Computed values

- CdP₂ in I4₁22: TPSS calculated smallest direct gap 1.637 eV; vs measured: CdP2 (P43212): band gap 2.02 eV (single crystal, 293 K)
- In₃Ga₄P₆As in R3m, biaxial ε∥ = -1.5%, (0001) plane: r2SCAN+D3(BJ) calculated smallest direct gap 1.258 eV
- KAg₂BiCl₆ in R3̄: DFT-LDA calculated smallest direct gap 2.809 eV
- Pb4SnS4Se in R-3m, +2% biaxial strain in the (0001) plane: HSE calculated smallest direct gap 0.650 eV, energy relative to the unstrained cell 5.469 meV/atom, mean in-plane stress, positive in tension 1.614 GPa
- Ba₃HgN₂O in P4/mmm: DFT-LDA calculated smallest direct gap 0.151 eV
- Ga₅P₃As₂ in Cm: HSE calculated smallest direct gap 2.226 eV; vs measured: GaP0.6As0.4 (alloy, F-43m): smallest direct gap 2.16 eV (polycrystal, 1e+17 carriers per cm³, 300 K, electroreflectance)
- RbAgAu₂Se₂ in C2/m, lattice parameters set to CsAgAu₂Se₂ values: HSE calculated smallest direct gap 2.727 eV
- CdYAsSe in R3m: HSE calculated smallest direct gap 2.324 eV, hole mass (harmonic mean over directions) 1.400 m_e
- chalcopyrite CuGaSe₂: MS-B86bl calculated smallest direct gap 0.353 eV; vs measured: band gap 1.68 eV (chalcopyrite)
- Sn2O3 in P21/c, -2.25% biaxial strain in the (001) plane: RS-DDH calculated smallest direct gap 2.540 eV
- Ba₄RhAsBrCl in P2/m, uniaxial strain ∥ [010]: -1%: mTASK calculated smallest direct gap 2.006 eV
- AlSb in F-43m, +1.5% shear strain between [110] and [001]: EV93 calculated smallest direct gap 1.798 eV; vs measured: unstrained AlSb (zincblende, F-43m): smallest direct gap 2.32 eV (77 K, optical)
- In₂SSe₂ in C2/m: optB88-vdW calculated smallest direct gap 0.634 eV
- Sr2GeO4 in I4/mmm, +0.5% biaxial strain in the (001) plane: GLLB-SC calculated smallest direct gap 5.489 eV
- Sc₂InGaN₄ in P3m1, uniaxial strain ∥ [0001]: +0.8%: r²SCAN calculated smallest direct gap 1.723 eV
- CsIrS₂ in P3̄m1: HSE calculated smallest direct gap 2.563 eV
- CsRbTl₂Hg₂S₄ in P2: DFT-LDA calculated smallest direct gap 1.368 eV
- MgIn₂SeS₂Te in P1: HSE calculated smallest direct gap 2.202 eV
- Ba2Ag5LaSe5S in Cm, -0.5% biaxial strain in the (010) plane: r2SCAN50 calculated smallest direct gap 4.678 eV
- NaLiSe in P4/nmm: DFT-LDA calculated smallest direct gap 2.241 eV
- Zn₂SiO₄ in I4̄2m, at p = 3 GPa: HSEsol calculated smallest direct gap 5.127 eV; vs measured: Zn2SiO4 (willemite, R-3) at ambient pressure: band gap 5.4 eV
- Te in P41: HSE06+D3(BJ) calculated smallest direct gap 0.814 eV; vs measured: Te (P3121): band gap 0.33 eV
- CaLiP in P6₃/mmc: rMS-RPBEl calculated smallest direct gap 1.991 eV
- chalcopyrite CuBSe₂: HSE calculated smallest direct gap 2.396 eV
- SrZrP₂O₈ in P3̄m1: r2SCANh+SOC calculated smallest direct gap 5.321 eV
- BN in P6̄m2, uniaxial strain ∥ [11̄00]: -4.5%: HSE calculated smallest direct gap 5.885 eV; vs measured: BN (hexagonal (layered), P63/mmc): smallest direct gap 6.42 eV (film, 300 K, photocurrent excitation spectroscopy)
- Mg₅SSe₄ in Immm: r2SCAN+D4 calculated smallest direct gap 2.504 eV
- TiBr2 in R3m, on the lattice of TiCl2: r2SCAN+D3(BJ) calculated smallest direct gap 1.262 eV
- AlZn₂SbSO₅ in P1: HSE calculated smallest direct gap 2.407 eV
- ilmenite-type ZnGeO₃: GW (G0W0 from r2SCAN) calculated smallest direct gap 4.962 eV
- AuNCO in Cmcm, lattice parameters set to AgNCO values: TPSSh calculated smallest direct gap 1.655 eV
- CdZn₃Se₄ in P4̄m2: SCAN calculated smallest direct gap 1.428 eV; vs measured: CdZn3Se4 (alloy, F-43m): band gap 2.46 eV (film, 15 K, photoluminescence)